First-principles data

Within HSE06+D3(BJ), monoclinic PO2 in C2 is found to have a computed smallest direct gap of 4.941 eV. orthorhombic GeCu2O4 in Fddd ((110) biaxial strain, ε∥ = +2%, ε⊥ = 0) was studied in HSE06, where its computed smallest direct gap equals 3.645 eV, its largest spin moment on one atom equals 0.761 μB, its energy relative to the unstrained cell equals 6.770 meV/atom and its mean in-plane stress, positive in tension equals 4.801 GPa. Measurements on unstrained GeCu2O4 (I41/amd) find an ordered moment of 0.89 μB (for Cu, 2 K, neutron powder diffraction). MgY4Se7 in Cm (+3% uniaxial strain along [010], other dimensions held) was studied in mBEEF, where its computed smallest direct gap equals 1.779 eV. cubic CsCdCl3 was studied in B3PW91, where its computed smallest direct gap equals 3.816 eV. Experimentally, CsCdCl3 (P63/mmc) has an optical gap of 4.75 eV (optical absorption).